Calculated properties

According to PBE, NiIn3 in P4/mmm (remark: doubtful) has an electronic density of states near the Fermi level (within about 0.2 eV) of 0.496 states/eV per atom.

At the PBE+D3(BJ) level, TaHf2S4Se2 in P-3m1 shows an electronic density of states near the Fermi level (within about 0.2 eV) of 0.279 states/eV per atom.

At the r²SCAN level, W3MoS8 in Imm2 (+1% biaxial strain in the (010) plane) shows a direction-averaged hole mass mh (harmonic mean) of 0.596 m0.

At the optB88-vdW level, LaAu3SiAl in P2/m, monoclinic (ε_[100] = -3%, uniaxial) shows a calculated VBM–CBM gap of 0.00 eV.

According to GW (G0W0@PBEsol), LiPF6 in R-3, rhombohedral (+3% (0001) biaxial strain) has a calculated lowest direct band-gap energy E_dir of 12.60 eV.

In the lab, unstrained InS (Pnnm) shows a band gap of 1.9 eV (single crystal, 300 K, optical measurements). At the rev-vdW-DF2 level, InS in C2/m, monoclinic (-1% (001) biaxial strain) shows a calculated VBM–CBM gap of 0.87 eV.

According to MACE-MPA-0 (machine-learned potential), pyrochlore Bi2Sn2O7 in Fd-3m (+2% uniaxial strain along [001], other dimensions held) has a strain energy of 4.377 meV/atom and a σ_uniaxial (tensile > 0) of 4.934 GPa.

According to r²SCAN0, ordered Sn0.25Si0.75O2 in Fmm2, orthorhombic (at p = 4 GPa) has a calculated lowest direct band-gap energy E_dir of 6.373 eV.